Simulation summary

hybrid DFT (HSE06) run on Ca1 Co1 Hf2 N4 (Cmcm) finished: calculated band gap E_g = 1.0 eV
hybrid DFT (HSE06) run on Br4 Cu2 Rb1 Tl1 (I222) finished: calculated band gap E_g = 3.7 eV
DFT (r2SCAN) run on Eu1 Ni2 P2 (I4/mmm) finished: calculated band gap E_g = 0.0 eV [measured: band gap = 0 eV (a metal, no gap)]
hybrid DFT (HSE06) run on Fe3 Na1 O12 V3 (P1) finished: calculated band gap E_g = 1.0 eV